DFT results

At the r2SCAN+D3(BJ) level, rock-salt gadolinium arsenide shows a magnetic moment per atom of 3.50 μ_B/atom.
At the DFT-PBEsol level, trigonal FeMnTe₂ in P3̄m1, trigonal shows a magnetic moment per atom of 1.19 μ_B/atom.
At the PBE+U level, triclinic CoPd₃K₄F₁₂ in P1̄, triclinic shows a magnetic moment per atom of 0.06 μ_B/atom.
According to TPSS, monoclinic MnGeS₂ in C2/m, monoclinic has a magnetic moment per atom of 0.00 μ_B/atom.
According to DFT-PBE, tetragonal Co₄Li₃O₄F₃ in I4/mmm, tetragonal (+2% biaxial strain in the (001) plane, other dimensions held) has a magnetic moment per atom of 0.85 μ_B/atom.
At the DFT-PBE level, orthorhombic Cr₂Y₅B₇ in Cmmm, orthorhombic shows a magnetic moment per atom of 0.13 μ_B/atom.
In the lab, NiMnO3 (R-3) shows a saturation moment per atom of 0.14 μB (ilmenite, approximate, per formula unit). According to PBE+U, ilmenite NiMnO₃ has a magnetic moment per atom of 0.20 μ_B/atom.
At the RPBE level, rhombohedral Fe₂Mn₃LiO₈ in R3m, rhombohedral (at 3 GPa) shows a magnetic moment per atom of 0.86 μ_B/atom.
At the HSE03 level, monoclinic V₂TiHfO₈ in Pm, monoclinic (+2.4% biaxial strain in the (010) plane) shows a magnetic moment per atom of 0.17 μ_B/atom.
According to DFT-PBE, a nanosheet of FeMnBr₄ (on the lattice of MnFeCl4) has a magnetic moment per atom of 1.50 μ_B/atom.
According to DFT (LDA), a nanosheet of FeMnSSe (+2.4% uniaxial strain in its plane, at right angles to a shortest lattice vector) (remark: doubtful) has a magnetic moment per atom of 0.29 μ_B/atom.
According to DFT-PBE, cubic TiCo in Pm3̄m, cubic (remark: doubtful) has a magnetic moment per atom of 0.44 μ_B/atom.
At the SCAN level, tetragonal MnMoSr₂O₆ in P4/mmm, tetragonal (remark: doubtful) shows a magnetic moment per atom of 0.24 μ_B/atom.
Experiment gives unstrained LiFePO4 (orthorhombic olivine, Pnma) a saturation moment per atom of 0.6286 μB (single crystal, in a saturating field, 5 K, pulsed-field magnetization). According to BLYP, triphylite (lithium iron phosphate) (+1% uniaxial strain along [100]) (remark: not the ground state) has a magnetic moment per atom of 0.57 μ_B/atom.
At the DFT-PBE level, MnB8C6 in Imma shows a magnetic moment per atom of 0.26 μ_B/atom.
According to rSCAN, zinc-blende nickel oxide has a magnetic moment per atom of 1.00 μ_B/atom.